Computed values

Experimentally, Mg2Ge (Fm-3m) has a shear modulus of 46.9 GPa (single crystal, isotropic average of measured single-crystal elastic constants). r²SCAN gives Ni2In-type Mg$_{2}$Ge a modulus of rigidity (G) of 15 GPa and a Young's modulus of 41 GPa. r2SCAN+rVV10 predicts that Ca4SbAsO [I4mm] has a modulus of rigidity (G) of 40 GPa and a Young's modulus of 97 GPa. r²SCAN gives cubic InN a modulus of rigidity (G) of 55 GPa and a Young's modulus of 145 GPa. r2SCAN+rVV10 predicts that Cs3BAs2 [C2/c] has a modulus of rigidity (G) of 7 GPa and a Young's modulus of 18 GPa. r²SCAN gives In3AlN4 [I-42m] a modulus of rigidity (G) of 70 GPa and a Young's modulus of 182 GPa. PBEsol gives intermetallic Ti$_{2}$ZnIn [P4/mmm] a modulus of rigidity (G) of 54 GPa and a Young's modulus of 141 GPa. r²SCAN gives intermetallic Ni$_{5}$Pt$_{2}$ [C2/m] a modulus of rigidity (G) of 91 GPa and a Young's modulus of 240 GPa. r2SCAN+rVV10 predicts that ordered AgInSe$_{0.5}$S$_{1.5}$ [C2] has a modulus of rigidity (G) of 13 GPa and a Young's modulus of 36 GPa. r²SCAN gives Th2AlC2 [I4/mmm] a modulus of rigidity (G) of 85 GPa and a Young's modulus of 208 GPa. r2SCAN+U predicts that FeSbO$_{2}$F$_{2}$ [C2/c] has a modulus of rigidity (G) of 52 GPa and a Young's modulus of 125 GPa. r2SCAN+rVV10 predicts that delta-Y$_{2}$S$_{3}$ has a modulus of rigidity (G) of 34 GPa and a Young's modulus of 88 GPa. r²SCAN predicts that CsSb$_{2}$S$_{4}$ [P$\bar{1}$] has a modulus of rigidity (G) of 10 GPa and a Young's modulus of 24 GPa.